Calculated properties

AgIn (space group #187), -2% biaxial strain in the (11-20) plane by DFT-PBE (remark: doubtful) → energy relative to the unstrained structure 3.390 meV/atom
AgMnRhF6 (space group #102) by PBE+U → E_f -2.1 eV atom⁻¹
MgCdZn2Si2O8 (space group #5), -1% biaxial strain in the (010) plane by SCAN (remark: doubtful) → m_h* (harmonic average over directions) 3.741 m₀
LaMnBiO (space group #129), at 4 GPa by DFT (LDA) → net spin moment 0.0 μB per atom
Re2S3Se, two-dimensional structure by rSCAN (remark: doubtful) → work function φ 4.5 eV
TaNbSb2 (space group #7) by WC → computed band gap 0.0 eV
L12 Au3Cu, +0.5% biaxial strain in the (001) plane by PET-OMat-S (machine-learned potential) → energy relative to the unstrained structure 0.147 meV/atom, average in-plane stress (tensile positive) 0.302 GPa
Ga2B3N3P2 (space group Cm) by PET-MAD-S 1.6 (machine-learned potential) → V/N 10 Å^3/atom
GeGa2Te4 (space group #166), at 1.5 GPa by r2SCAN+D3(BJ) → V/N 26 Å^3/atom
ReSSe, two-dimensional structure by DFT-PBE → work function φ 4.4 eV
Mg2GeSiO6 (space group Cc), +1.5% shear strain between [100] and [010] by rigid-ion Morse (force field) → τ_shear 0.437 GPa
hafnium silicate (HfSiO4) (space group #65) by HSE06@PBE → computed direct band gap 3.641 eV
WCrO6 (space group P21/m), +3% biaxial strain in the (001) plane by DFT (LDA) → m_e* 1.52 m₀
Nb6Fe16Si7 (space group Fm-3m) by DFT-PBE → highest spin moment of any atom 0.000 Bohr magnetons
Ga2NP (space group #156), -1.5% biaxial strain in the (0001) plane by DFT-PBEsol → (0001) out-of-plane strain 0.709 %
LiNbO3-type magnesium metasilicate, -1.6% uniaxial strain along [1-100] by DFT-PBEsol → energy relative to the unstrained structure 2.763 meV/atom, σ (uniaxial, tension positive) -6.567 GPa
Sn3GeO8 (space group #65), -1% uniaxial strain along [010] by HSE06@PBE → computed band gap 2.7 eV
MoIr (space group #221) by PET-OMAD-S (machine-learned potential) → total-energy difference E − E_P-3m1 227.3 meV/atom
HfSeS (space group #164), -4.5% biaxial strain in the (0001) plane by PBE+D3(BJ) → average in-plane stress (tensile positive) -7.693 GPa
InGa5N6 (space group #157), +2% biaxial strain in the (10-10) plane by HSE06@PBE → computed direct band gap 2.253 eV
zinc-blende GaN (space group F-43m) by DFT (r2SCAN) → m_h* (harmonic average over directions) 0.366 m₀ [experimental value: GaN (wurtzite, P63mc): hole mass 0.8 m_e]
TaIrSi2 (space group #31), -1.5% biaxial strain in the (001) plane by DFT-PBE → D(E) averaged from about 0.2 eV below to about 0.2 eV above E_F 0.386 states/eV per atom, energy relative to the unstrained structure 6.674 meV/atom, average in-plane stress (tensile positive) -5.005 GPa
wurtzite boron arsenide (space group #186) by GW (G₀W₀@PBEsol) → computed direct band gap 2.819 eV [experimental value: BAs (zinc blende, F-43m): smallest direct gap 4.12 eV (300 K, spectroscopic ellipsometry)]
Ti4VCN4 (space group #160) by DFT (r2SCAN) → D(E) averaged from about 0.2 eV below to about 0.2 eV above E_F 0.455 states/eV per atom